First-principles data

[optB88-vdW] orthorhombic CaYC₄ [Cmmm, no. 65]: volume = 14.6 Å3/atom
[DFT (PBEsol)] chalcopyrite magnesium silicon phosphide: volume = 20.7 Å3/atom [measured: volume = 20.65 Å³/atom (diffraction)]
[DFT (r2SCAN)] L12 PdCu₃: volume = 12.4 Å3/atom [measured: volume = 12.56 Å³/atom (diffraction)]
[PET-OMat-S+D3(BJ) (machine-learned potential)] double perovskite strontium aluminum tantalate, +2% biaxial strain in the (110) plane: volume = 12.2 Å3/atom